Calculated properties

r²SCAN predicts that La2PuN4 in Pbam has an energy above the hull (EAH) of 0.0 meV atom⁻¹, an atomisation energy per atom of 5.75 eV/atom, a crystal density of 8.56 g/cm^3 and a formation energy per atom including spin-orbit coupling of -1.483 eV/atom. r²SCAN predicts that BaAuGa2Ge in I4mm, tetragonal has an avg. Bader vol. (Ba) of 25.6 Å3, an avg. Bader vol. (Au) of 26.8 Å3, an avg. Bader vol. (Ga) of 18.4 Å3 and an avg. Bader vol. (Ge) of 24.2 Å3. r²SCAN gives LaAg2Sn2 in P4/nmm, tetragonal an average partial charge on lanthanum by Bader partitioning of 1.55 e, an average partial charge on silver by Bader partitioning of -0.55 e and an average partial charge on tin by Bader partitioning of -0.23 e. r2SCAN+U gives ZnNiF5 in C2/c, monoclinic an avg. Bader vol. (Zn) of 8.6 Å3, an avg. Bader vol. (Ni) of 7.2 Å3 and an avg. Bader vol. (F) of 13.1 Å3. r²SCAN gives Ni3Pd in I4/mmm, tetragonal a net magnetic moment μ of 0.67 μB/atom. Measurements on Ni0.75Pd0.25 (alloy, Fm-3m) find a saturation moment per atom of 0.59 μB. r2SCAN+rVV10 gives LiI7 in P-1, triclinic a shortest Li–I bond length of 2.71 Å and a first-neighbor distance r(I–I) of 2.80 Å. r²SCAN predicts that TaMnAl in Imma, orthorhombic has a number of electrons in occupied 5d states per Ta atom of 4.1, a DOS-weighted average of E − E_F over occupied Ta 5d states of -1.91 eV, a number of electrons in occupied 3d states per Mn atom of 5.7, a DOS-weighted average of E − E_F over occupied Mn 3d states of -2.87 eV, a number of electrons in occupied 3p states per Al atom of 2.5 and a DOS-weighted average of E − E_F over occupied Al 3p states of -3.54 eV. r2SCAN with spin–orbit coupling gives Rb2Eu2BiSb in P4mm, tetragonal a spin-only magnetisation of 0.62 T.